{"formula": "fluorite-type PtAl2", "case": "+3% isotropic strain within the (110) plane", "observed": "unstrained PtAl2 (Fm-3m): volume = 17.20 Å³/atom (diffraction)", "xc": "PBE+rVV10L", "average volume per atom [Å³/atom]": 17.7}
{"formula": "hexagonal diamond Si", "sg": "P63/mmc", "case": "+1.5% uniaxial strain along [11-20]", "observed": "unstrained Si (Fd-3m): volume = 20.02 Å³/atom (300 K, diffraction)", "xc": "MS2", "average volume per atom [Å³/atom]": 20.3}